DFT results

Q: What does PBEsol give for Ta (001) [Im-3m, #229] (d_slab = 16.4 Å)?
A: The work function Φ is 3.92 eV.
When it is measured, the work function is 4.15 eV (single crystal, (001) face).

Q: What does PBEsol give for the (110) surface of RuCoAl2 [P4/mmm] (4.1 Å film)?
A: The work function Φ is 4.81 eV.

Q: What does HSE06 give for a sheet of YI (remark: doubtful: this k-mesh is coarse for a metal)?
A: The work function Φ is 4.38 eV.

Task: estimate the PBE result for fcc NiH (110) (d_slab = 10.5 Å).
Answer: work function Φ 4.47 eV

Q: What does PBEsol give for a neutral S-on-Ge antisite (next to 1 S and 2 Se) in a sheet of Ge2SSe (32-atom cell) (remark: doubtful: the k-mesh, or the interpolation on it, may be too coarse)?
A: The work function Φ is 4.28 eV.

Task: estimate the PBEsol result for Fe3Ni (010) [Cmmm, #65] (d_slab = 7.8 Å).
Answer: work function Φ 4.92 eV

Task: estimate the PBEsol result for the (111) surface of CeB6 [Pm-3m] (4.7 Å film).
Answer: work function Φ 4.12 eV
As measured, the (111) surface of CeB6 (Pm-3m) has a work function of 3.44 eV (single crystal, (111) face, 300 K, field-emission retarding potential).

Q: What does LDA give for Ti2SiGe (100) [C2/m, #12] (d_slab = 8.7 Å)?
A: The work function Φ is 3.99 eV.